First-principles data

HSE06 run on MnHgCl2 (space group C2/m), +0.8% biaxial strain in the (010) plane (remark: doubtful: it relaxed to a cell whose proportions differ from the given one's by over 8%) finished: theoretical bandgap = 2.65 eV
PBEsol run on InBSb2 (space group P-4m2), +0.8% uniaxial strain along [001] finished: mean density of states in a window of roughly ±0.2 eV centred on E_F = 0.143 states/eV per atom, Drude plasma energy ħω_p averaged over directions = 1.642 eV, unscreened plasma energy in the basal plane = 1.655 eV, c-axis Drude plasma frequency = 1.616 eV, mean ρ_0 × λ over crystal directions = 89.08 10⁻¹⁶ Ω m², bulk resistivity × MFP, basal plane = 85.83 10⁻¹⁶ Ω m²
SevenNet-0 (machine-learned potential) run on MoN (space group P63/mmc), -2.4% biaxial strain in the (11-20) plane finished: V/N = 10.0 Å3/atom [expt.: unstrained MoN (P63mc): volume 10.01 Å³/atom (diffraction)]
PBEsol run on Pd3In (space group P63/mmc) finished: single-crystal elastic constant C33 = 284.4 GPa, single-crystal elastic constant C44 = 41.05 GPa, ν_H = 0.382, polycrystalline P-wave velocity = 4.482 km/s, transverse elastic wave velocity in the polycrystal = 1.962 km/s, θ_D^el = 263.5 K
HSE06 run on Cs2Cd2SPo2 (space group C2/m), +2% uniaxial strain along [001] finished: theoretical E_g^dir = 1.719 eV, energy relative to the unstrained structure = 0.648 meV atom⁻¹, axial stress under uniaxial loading (tensile positive) = 0.274 GPa
OFR2 run on CrGeN2 (space group P63/mmc) finished: mean density of states in a window of roughly ±0.2 eV centred on E_F = 0.337 states/eV per atom
vdW-DF-cx run on NaCuC2 (space group P4/mmm), +2% biaxial strain in the (110) plane finished: V/N = 17.8 Å3/atom
PBEsol run on AgBr3 (space group R-3m) finished: minimum optical phonon frequency ω_min at the Γ point (imaginary modes negative) = 51.03 cm⁻¹
GFN1-xTB (tight binding) run on SnSi2 (space group I41/amd), -0.8% biaxial strain in the (110) plane finished: energy relative to the unstrained structure = 0.987 meV atom⁻¹, mean biaxial stress (tension positive) = -0.796 GPa
LDA run on Na4OCl2 (space group I4/mmm) finished: electron effective mass = 0.36 m_e
LDA run on HgHfI6 (space group R-3) (remark: doubtful: it includes the strain energy of another functional's geometry) finished: formation energy = -0.99 eV per atom
r²SCANh+SOC run on CdZn4Se4Te (space group R3m), at 1 GPa finished: V/N = 24.5 Å3/atom